Simulation summary

We ran GGA-PBEsol on C1 F1 K1 O3 Sr1 (space group P-6m2, no. 187) and found that its static dielectric constant ε0 is 13.2.
We ran PET-MAD-S 1.6 (machine-learned potential) on PbSnZnSe3 (space group I4mm) and found that its volume is 26.2 Å³ per atom.
When Cu1 Ti3 (space group Pm-3m, no. 221) (+1% biaxial strain in the (110) plane) is calculated with LDA, the volume is 14.6 Å³ per atom. As measured, unstrained Cu1 Ti3 (P4/mmm) has a volume of 15.53 Å³/atom (diffraction).
When KAg3ZnC6N6 (space group P312) is calculated with WC (remark: doubtful: it includes the strain energy of another functional's geometry), the formation energy from the elements is 0.30 eV atom⁻¹.
We ran r²SCAN on O7 Pb1 Sr3 Ti1 (space group I4mm, no. 107) and found that its formation energy from the elements is -2.68 eV atom⁻¹.
We ran optB88-vdW on Cd4 S1 Te3 (space group Pm-3m, no. 221) and found that its lowest zone-center optical phonon frequency (negative if imaginary) is -79.42 1/cm.
We ran HSE06+D3(BJ) on Hf2 Re1 S3 Se3 (space group Cm, no. 8) (+1% biaxial strain in the (001) plane, other dimensions held) and found that its density of electronic states g(E) within roughly 0.2 eV on either side of the Fermi level is 0.106 states/eV per atom, its energy relative to the unstrained structure is 1.666 meV atom⁻¹ and its direction-averaged in-plane stress σip (positive for tension) is 1.277 GPa.
When Cr1 Mn2 Pt1 (space group Fm-3m, no. 225) is calculated with GGA-PBEsol (remark: doubtful), the volume is 13.1 Å³ per atom.